WTiC (space group I-4m2) by r2SCAN meta-GGA (remark: without LO-TO splitting) => top optical phonon 797 cm-1
LaAl6 (space group Pm-3m) by DFT-LDA (remark: without LO-TO splitting) => top optical phonon 599 cm-1
defect chalcopyrite HgIn2Te4 (space group I-4) by PET-OMAD-S (machine-learned potential) (remark: without LO-TO splitting) => top optical phonon 173 cm-1
rutile-type osmium dioxide by GGA-PBEsol (remark: without LO-TO splitting) => top optical phonon 741 cm-1; vs measured: highest zone-centre phonon = 725 cm⁻¹ (single crystal, 295 K, Raman)
potassium telluride (space group Fm-3m) by GGA-PBEsol (remark: without LO-TO splitting) => top optical phonon 112 cm-1
Ti2Cd (space group I4/mmm) by r2SCAN meta-GGA (remark: without LO-TO splitting) => top optical phonon 281 cm-1
LaMg2 (space group Fd-3m) by PET-OMAD-S (machine-learned potential) (remark: without LO-TO splitting) => top optical phonon 281 cm-1
cesium hexafluoroantimonate (space group R-3) by GGA-PBEsol (remark: without LO-TO splitting) => top optical phonon 631 cm-1
AlB2-type ScB2 (space group P6/mmm), +1.6% biaxial strain in the (10-10) plane, other dimensions held by CHGNet 0.3.0 (machine-learned potential) (remark: without LO-TO splitting) => top optical phonon 658 cm-1
CsCl-type PdCu by GGA-PBEsol (remark: without LO-TO splitting) => top optical phonon 223 cm-1
TiTaRhAl (space group P4mm) by GGA-PBEsol (remark: without LO-TO splitting) => top optical phonon 304 cm-1
CdSnSSe (space group R3m) by GGA-PBEsol (remark: without LO-TO splitting) => top optical phonon 193 cm-1
HfSiO (space group P4/nmm) by GGA-PBEsol (remark: without LO-TO splitting) => top optical phonon 526 cm-1
cassiterite (tin dioxide), +0.5% [001] uniaxial strain by AM05 (remark: without LO-TO splitting) => top optical phonon 717 cm-1; vs measured: unstrained SnO2 (rutile, P42/mnm): highest zone-centre phonon = 777 cm⁻¹ (single crystal, B2g mode)
sodium molybdate (space group Fd-3m) by PET-OMAD-S (machine-learned potential) (remark: without LO-TO splitting) => top optical phonon 884 cm-1; vs measured: highest zone-centre phonon = 888 cm⁻¹ (cubic spinel, powder, 300 K, Raman spectroscopy)
RbInSe2 (space group R-3m) by GGA-PBEsol (remark: without LO-TO splitting) => top optical phonon 185 cm-1
LiMgN (space group F-43m) by DFT-LDA (remark: without LO-TO splitting) => top optical phonon 509 cm-1
strontium disilicide (space group P-3m1) by WC (remark: without LO-TO splitting) => top optical phonon 413 cm-1
RuRhNiAl3 (space group P4mm) by GGA-PBEsol (remark: without LO-TO splitting) => top optical phonon 397 cm-1
TaW2N3 (space group P-62m) by MACE-MPA-0 (machine-learned potential) (remark: without LO-TO splitting) => top optical phonon 531 cm-1
ordered Cd0.5Mg0.5S (space group R3m) by PET-MAD-S 1.6 (machine-learned potential) (remark: without LO-TO splitting) => top optical phonon 344 cm-1
AuGa2 (space group Fm-3m), at a pressure of 5 GPa by PBE+D3 (remark: without LO-TO splitting) => top optical phonon 170 cm-1
vacancy-ordered double perovskite rubidium hexachloroplatinate (space group Fm-3m) by GGA-PBEsol (remark: without LO-TO splitting) => top optical phonon 340 cm-1
WTa2Pt (space group P4/mmm) by GGA-PBEsol (remark: without LO-TO splitting) => top optical phonon 190 cm-1
LaRh2Si2 (space group I4/mmm) by PET-OMAD-S (machine-learned potential) (remark: without LO-TO splitting) => top optical phonon 351 cm-1
Hf2MoTiN4 (space group I4/mmm) by PET-OMat-S (machine-learned potential) (remark: without LO-TO splitting) => top optical phonon 595 cm-1
hexagonal WC (space group P-6m2), +3% biaxial strain in the (0001) plane by GGA-PBEsol (remark: without LO-TO splitting) => top optical phonon 584 cm-1
TaVWC2 (space group R3m) by PET-OMat-S (machine-learned potential) (remark: without LO-TO splitting) => top optical phonon 675 cm-1
PtCoNiAl3 (space group P4mm) by r2SCAN meta-GGA (remark: without LO-TO splitting) => top optical phonon 376 cm-1
zinc oxide, (0001) plane strained biaxially by -0.8% by GGA-PBEsol (remark: without LO-TO splitting) => top optical phonon 544 cm-1; vs measured: ZnO (P63mc): highest zone-centre phonon = 552 cm⁻¹ (the silent B1 mode, at 10 K, by inelastic neutron scattering, on a single crystal)
hcp Ag (space group P63/mmc), -0.5% biaxial strain in the (0001) plane by PET-MAD-S 1.6 (machine-learned potential) (remark: without LO-TO splitting) => top optical phonon 160 cm-1
fluorite-type strontium fluoride, at a pressure of 6 GPa by DFT-LDA (remark: without LO-TO splitting) => top optical phonon 332 cm-1; vs measured: SrF2 (fluorite, Fm-3m) at ambient pressure: highest zone-centre phonon = 383 cm⁻¹ (300 K)